LiCdFeF6 (P-31c): theory against experiment

Lattice constant a
- calculated, PBE+U: 5.204 Å
- lab: 5.11 Å (powder X-ray diffraction)

Lattice constant c
- calculated, PBE+U: 9.731 Å
- lab: 9.534 Å (powder X-ray diffraction)